Computed values

According to DFT-HSE06, an Al dopant on a Si site (Al_Si) (next to 2 Ge and 2 Si) in Ge2Si (space group C2, #5) (on 1 of 16 sublattice sites) has a theoretical widest gap near the Fermi level of 1.222 eV and a theoretical gap between filled and empty levels of 0.000 eV. At the DFT-HSE06 level, a Sn dopant on a Sb site (Sn_Sb) in Nb3Sb2Te5 (space group I-43m, #217) (on 1 of 8 sublattice sites) shows a theoretical widest gap near the Fermi level of 0.850 eV, a theoretical gap between filled and empty levels of 0.067 eV, a net spin moment of the cell of 1 μB and a largest spin moment on one atom of 0.188 μB. According to DFT (LDA), a neutral missing Hf atom (v_Hf) in Zn2HfO4 (space group Imma, #74) (simulation box of 28 atoms) has a theoretical widest gap near the Fermi level of 2.272 eV and a theoretical gap between filled and empty levels of 0.000 eV. According to PBEsol0, Ba3LaRu2O9 (space group P63/mmc) has a theoretical widest gap near the Fermi level of 2.068 eV, a theoretical gap between filled and empty levels of 2.068 eV and a largest spin moment on one atom of 1.597 μB. In experiments on it, the ordered moment is 1.3 μB (for Ru, at 1.5 K, by neutron powder diffraction, on a polycrystal). According to r2SCAN+rVV10, a Na dopant on a Ba site (Na_Ba) (5-fold site) in Ba2OFAt (space group C2/m, #12) (on 1 of 12 sublattice sites) has a theoretical widest gap near the Fermi level of 2.905 eV and a theoretical gap between filled and empty levels of 0.587 eV. At the DD-RSH-CAM level, a rhenium substitutional on tin in orthorhombic calcium orthostannate (space group Pbam) (site fraction 1/4) (remark: doubtful) shows a theoretical widest gap near the Fermi level of 3.880 eV. Experiment gives undoped Ca2SnO4 (Pbam) a band gap of 5.05 eV. According to DFT-HSE06, a B dopant on a Ga site (B_Ga) (site 1 of 2) in ZnGa4GeN6 (space group Cm, #8) (on 1 of 12 sublattice sites) has a theoretical widest gap near the Fermi level of 2.647 eV and a theoretical gap between filled and empty levels of 2.647 eV. At the DFT-r2SCAN level, a Ge dopant on an As site (Ge_As) (site 3 of 5) in Ga7P2As5 (space group Cm, #8) (on 1 of 10 sublattice sites) shows a theoretical widest gap near the Fermi level of 0.992 eV and a theoretical gap between filled and empty levels of 0.000 eV. According to GAM, a Sn dopant on a Pb site (Sn_Pb) (next to 5 S and 1 Se) in Pb3S2Se (space group P4/mmm, #123) (on 1 of 12 sublattice sites) (remark: doubtful: the cells may differ in a second way, such as a distortion that only some of them made, so their differences needn't come from the stated change) has a theoretical widest gap near the Fermi level of 0.527 eV and a theoretical gap between filled and empty levels of 0.527 eV. At the HSE03 level, neutral antisite P on the Al sublattice (P_Al) in In3AlP3As (space group Pmm2, #25) (simulation box of 32 atoms) shows a theoretical widest gap near the Fermi level of 0.522 eV and a theoretical gap between filled and empty levels of 0.522 eV. At the DFT-HSE06 level, ScSbTe3 (space group Pnma, #62) shows a theoretical widest gap near the Fermi level of 1.167 eV and a theoretical gap between filled and empty levels of 1.167 eV. According to DFT-HSE06, a Co dopant on a Mg site (Co_Mg) (site 2 of 2) in β-magnesium molybdate (on 1 of 8 sublattice sites) has a theoretical widest gap near the Fermi level of 4.289 eV, a theoretical gap between filled and empty levels of 4.289 eV, a net spin moment of the cell of 3 μB and a largest spin moment on one atom of 2.702 μB. Measurements on undoped MgMoO4 (C2/m) find a band gap of 4.97 eV (single crystal, optical absorption edge). According to DFT-HSE06, α-germanium monosulfide has a theoretical widest gap near the Fermi level of 1.702 eV and a theoretical gap between filled and empty levels of 1.702 eV. Experiment gives it a band gap of 1.56 eV (orthorhombic layered alpha-GeS, 300 K, optical absorption). According to DFT-HSE06, a Cd dopant on an In site (Cd_In) in In2Ga4As3Sb3 (space group P31m, #157) (on 1 of 6 sublattice sites) has a theoretical widest gap near the Fermi level of 0.354 eV and a theoretical gap between filled and empty levels of 0.000 eV. At the HSE06+D3(BJ) level, a neutral missing P atom (v_P) (site 2 of 5) in SbP5 (space group Cm, #8) (simulation box of 60 atoms) (remark: doubtful) shows a theoretical widest gap near the Fermi level of 0.267 eV and a theoretical gap between filled and empty levels of 0.000 eV. At the HISS level, Mg6Ti11BiO30 (space group P1, #1) shows a theoretical widest gap near the Fermi level of 1.956 eV, a theoretical gap between filled and empty levels of 1.486 eV and a largest spin moment on one atom of 0.172 μB. At the DFT (LDA) level, Hg substituting for Ga (site 2 of 2) in ScGa2N3 (space group Cmc21) (1 in 8) shows a theoretical widest gap near the Fermi level of 1.772 eV and a theoretical gap between filled and empty levels of 0.000 eV. At the DFT-HSE06 level, Pb6Se5Te (space group Pmmm, #47) shows a theoretical widest gap near the Fermi level of 0.630 eV and a theoretical gap between filled and empty levels of 0.630 eV. According to DFT-r2SCAN, Ge substituting for Ga in CuGaSnSe4 (space group I-4) (1 in 5) has a theoretical widest gap near the Fermi level of 0.556 eV and a theoretical gap between filled and empty levels of 0.000 eV. Experiment gives undoped CuGaSnSe4 (tetragonal) a band gap of 1.42 eV. According to DFT-HSE06, a neutral O vacancy (site 3 of 3) in KCrC4H4O10 (space group C2/m) (40-atom cell) has a theoretical widest gap near the Fermi level of 2.820 eV, a theoretical gap between filled and empty levels of 2.820 eV, a net spin moment of the cell of 6 μB and a largest spin moment on one atom of 2.896 μB. At the DFT-HSE06 level, an In dopant on a Ga site (In_Ga) (site 4 of 4) in Ga4Al2P3Sb3 (space group P3m1, #156) (on 1 of 12 sublattice sites) shows a theoretical widest gap near the Fermi level of 0.346 eV and a theoretical gap between filled and empty levels of 0.346 eV. According to AK13, a neutral Se-on-Sn antisite (site 2 of 2) in Pb4Sn2Se5Te (space group P3m1) (36-atom cell) has a theoretical widest gap near the Fermi level of 0.946 eV. At the DFT-r2SCAN level, a neutral missing Cr atom (v_Cr) in Cr3GaTiSe8 (space group R3m, #160) (simulation box of 26 atoms) (remark: doubtful: the moment doesn't fit the electron count, so bands are partly filled on this k-mesh) shows a theoretical widest gap near the Fermi level of 0.208 eV and a theoretical gap between filled and empty levels of 0.000 eV. According to r2SCAN0, a neutral missing N atom (v_N) in Ba2RuN2 (space group I4/mmm, #139) (simulation box of 25 atoms) has a theoretical widest gap near the Fermi level of 0.816 eV, a theoretical gap between filled and empty levels of 0.816 eV, a net spin moment of the cell of 3 μB and a largest spin moment on one atom of 1.010 μB. At the r2SCAN+rVV10 level, neutral antisite In on the Ga sublattice (In_Ga) (next to 1 In and 3 S) in In3GaSe2S2 (space group Pm, #6) (simulation box of 32 atoms) shows a theoretical widest gap near the Fermi level of 1.083 eV and a theoretical gap between filled and empty levels of 1.083 eV. At the DFT-PBEsol level, a neutral O vacancy (next to 1 Ge and 2 Pd) in a sheet of Pd2GeO6 (27-atom cell) shows a theoretical widest gap near the Fermi level of 0.985 eV and a theoretical gap between filled and empty levels of 0.985 eV. According to DD-r2SCANH, AsNbO4 (space group Pc, #7) has a theoretical widest gap near the Fermi level of 3.760 eV and a theoretical gap between filled and empty levels of 3.760 eV. According to DFT-HSE06, a W dopant on a vanadium site (W_V) in BaMgAg2V2O8 (space group P-3, #147) (on 1 of 6 sublattice sites) (remark: doubtful: a missing or small moment may come from starting with too little spin, or none) has a theoretical widest gap near the Fermi level of 3.806 eV and a theoretical gap between filled and empty levels of 0.000 eV. According to DD-RSH-CAM, Ge substituting for Te in NiAs-type MgTe (space group P63/mmc) (4.17% Ge) has a theoretical widest gap near the Fermi level of 1.043 eV, a theoretical gap between filled and empty levels of 1.043 eV, a net spin moment of the cell of 2 μB and a largest spin moment on one atom of 0.724 μB. Measurements on undoped MgTe (phase not stated) find a band gap of 3.5 eV (approximate). According to DFT (LDA), a Na dopant on a Li site (Na_Li) in antifluorite lithium sulphide (space group Fm-3m, #225) (on 1 of 32 sublattice sites) has a theoretical widest gap near the Fermi level of 3.289 eV and a theoretical gap between filled and empty levels of 3.289 eV. At the DFT (LDA) level, a Se dopant on a P site (Se_P) in Mg2Si2PAs3 (space group C2, #5) (on 1 of 4 sublattice sites) shows a theoretical widest gap near the Fermi level of 1.035 eV and a theoretical gap between filled and empty levels of 0.000 eV. At the DFT-r2SCAN level, a Sn dopant on a Sb site (Sn_Sb) in Ca2BiSbO6 (space group R-3, #148) (on 1 of 4 sublattice sites) shows a theoretical widest gap near the Fermi level of 2.718 eV and a theoretical gap between filled and empty levels of 0.000 eV.